Task: estimate the r2SCAN+rVV10+SOC result for the (100) surface of Au2ZnAl2 in Pmmn (10.7 Å film).
Answer: electronic DOS in a window of about ±0.2 eV centered on the Fermi energy 0.292 states/eV per atom

Q: What does DFT-HSE06 give for CoPt$_4$Cu$_7$ in P2/m (remark: doubtful: it includes the strain energy of another functional's geometry)?
A: The enthalpy of mixing ΔH$_{mix}$ from the Cmmm end members Co$_5$Cu$_7$ and Pt$_5$Cu$_7$ is -88.93 meV/atom.

Task: estimate the r2SCAN+SOC result for a (110) slab of BaZnP in C2/m (thickness t = 11.7 Å).
Answer: γ$_{surf}$ 0.81 J m-2

Task: estimate the DFT-HSE06 result for a palladium-on-indium substitution (Pd$_\text{In}$) in Ti$_2$InN MAX phase (1 of 8 replaced).
Answer: electronic DOS in a window of about ±0.4 eV centered on the Fermi energy 0.376 states/eV per atom

Task: estimate the r2SCAN0 result for Sn$_2$BiSbSe$_6$ in R3.
Answer: median of the energy distribution of optical transitions 4.429 eV

Q: What does r2SCAN+SOC give for ZrAuIn in P6$_3$/mmc?
A: The electronic DOS in a window of about ±0.4 eV centered on the Fermi energy is 0.378 states/eV per atom.

Q: What does PBEsol+DMFT give for HfCo$_6$Ga$_5$ in Cmmm?
A: The largest paramagnetic-state d-shell local moment at long times is 0.277 μ_B, the maximum instantaneous local moment of a d shell is 1.397 μ_B and the quasi-particle mass in units of the bare band mass is 1.561.

Q: What does DFT-PBEsol give for a neutral platinum antisite on the aluminum site (Pt$_\text{Al}$) (site 2 of 2) in TaPt$_{12}$Al$_3$ in P4/mmm (supercell size: 32 atoms)?
A: The electronic DOS in a window of about ±0.4 eV centered on the Fermi energy is 0.577 states/eV per atom.

Task: estimate the TM result for a neutral titanium monovacancy (V$_\text{Ti}$) in Hf$_2$TiInN in P4/mmm (supercell size: 30 atoms).
Answer: calculated energy of the lowest unoccupied state relative to the highest occupied state 0.000 eV

Q: What does DFT-PBEsol give for a (010) slab of CaMg$_3$Zn in P2$_1$/m (thickness t = 8.5 Å)?
A: The work function φ is 3.39 eV.

Q: What does DFT-r2SCAN give for LaAuOS in Cmme?
A: The lattice parameter a is 5.858 Å, the b-axis lattice constant is 5.871 Å and the lattice parameter c is 9.090 Å.

Task: estimate the mBEEF result for Ge$_2$O$_3$ in R$\bar{3}$.
Answer: direction-averaged hole mass m$_h$ (harmonic mean) 0.730 m_e

Task: estimate the DFT-HSE06 result for a (010) slab of cotunnite HfO$_2$ in Pnma (thickness t = 4.9 Å).
Answer: calculated min. direct gap 6.365 eV
Measurements on bulk HfO2 (monoclinic, P21/c) find a smallest direct gap of 5.61 eV (powder, 300 K, diffuse reflectance).

Q: What does DFT-PBEsol give for a nickel-on-iridium substitution (Ni$_\text{Ir}$) (next to 10 Ir and 2 Mo) in MoIr$_7$ in Fm$\bar{3}$m (1 of 28 replaced)?
A: The substitutional energy is 0.41 eV.

Task: estimate the DFT-PBEsol result for K$_6$H$_4$ClF in C2/m.
Answer: B$_0$ 16 GPa

Q: What does DFT-PBEsol give for Pb4Si4Ge3C5 in Imm2?
A: The formation energy per atom is 0.61 eV atom⁻¹.

Q: What does DFT-PBEsol give for the (110) surface of HfZr3CN3 in P4mm (6.9 Å film)?
A: The calculated band-gap energy is 0.00 eV.

Q: What does DFT-r2SCAN give for Sn substituting for Ga in In2GaSb3 in C2/m (1 in 4) (remark: doubtful)?
A: The substitutional energy is -0.06 eV.

Task: estimate the DFT-r2SCAN result for a (10$\bar{1}$0) slab of Cd$_6$Se$_5$Te in P31m (thickness t = 19.6 Å).
Answer: ionisation energy 5.88 eV

Q: What does DFT-r2SCAN give for Rb$_2$OsO$_4$ in I$\bar{4}$2m?
A: The B$_0$ is 16 GPa.

Q: What does r2SCAN+SOC give for a neutral germanium monovacancy (V$_\text{Ge}$) (site 1 of 2) in SrLaIr$_4$Ge$_4$ in P4/mmm (supercell size: 30 atoms)?
A: The electronic DOS in a window of about ±0.4 eV centered on the Fermi energy is 0.382 states/eV per atom.

Task: estimate the DFT-HSE06 result for a palladium-on-calcium substitution (Pd$_\text{Ca}$) in Ca$_2$Ta$_2$O$_7$ in Fd$\bar{3}$m (1 of 8 replaced).
Answer: substitutional energy 6.67 eV

Q: What does DFT-r2SCAN give for a thin film exposing the (110) face of Au$_3$Sn$_2$Sb (approximately 13 Å thick, indexed in the unit cell of the ordered structure)?
A: The work function φ is 4.46 eV.

Q: What does BEEF-vdW give for Sn$_7$C in P$\bar{4}$m2?
A: The electronic DOS in a window of about ±0.4 eV centered on the Fermi energy is 0.273 states/eV per atom.

Q: What does DFT-r2SCAN give for Si substituting for P in FrGaP in Immm (10% Si)?
A: The electronic DOS in a window of about ±0.4 eV centered on the Fermi energy is 0.236 states/eV per atom.

Q: What does DFT-HSE06 give for the (101) surface of Hf4MoGe3 in I4/mcm (11.7 Å film) (remark: doubtful: it includes the strain energy of another functional's geometry)?
A: The γ$_{surf}$ is 1.97 J m-2.

Task: estimate the DFT-HSE06 result for Ta$_2$Mo$_4$BC$_3$ in Amm2.
Answer: calculated band-gap energy 0.00 eV

Task: estimate the PBEsol+D3 result for a silver-on-silicon substitution (Ag$_\text{Si}$) (site 1 of 2) in 4H-SiC (25% Ag substitution).
Answer: calculated widest DOS gap near the Fermi level E$_F$ 0.280 eV and calculated energy of the lowest unoccupied state relative to the highest occupied state 0.000 eV
Measurements on undoped SiC (4H polytype, P63mc) find a band gap of 3.26 eV.

Q: What does B1WC give for YInSe$_2$S in Cm (remark: doubtful: it includes the strain energy of another functional's geometry)?
A: The enthalpy of mixing ΔH$_{mix}$ from the P3m1 end members YInSe$_3$ and YInS$_3$ is 17.46 meV/atom.

Q: What does DFT-HSE06 give for Sc6AlGaO2 in Fmmm?
A: The calculated band-gap energy is 0.00 eV.

Task: estimate the DFT (LDA) result for the (10-10) surface of TiRuP in P-62m (21.5 Å film).
Answer: electronic DOS in a window of about ±0.2 eV centered on the Fermi energy 0.778 states/eV per atom

Q: What does DFT-r2SCAN give for an oxygen-on-nitrogen substitution (O$_\text{N}$) (next to 1 In and 5 Sc) in Sc$_4$InGaN$_6$ in Pm (1 of 12 replaced)?
A: The lattice parameter a is 5.513 Å, the b-axis lattice constant is 3.162 Å, the lattice parameter c is 7.757 Å, the average bond length at the dopant site (6 nearest neighbors) is 2.294 Å and the volume change per atom is -0.188 %.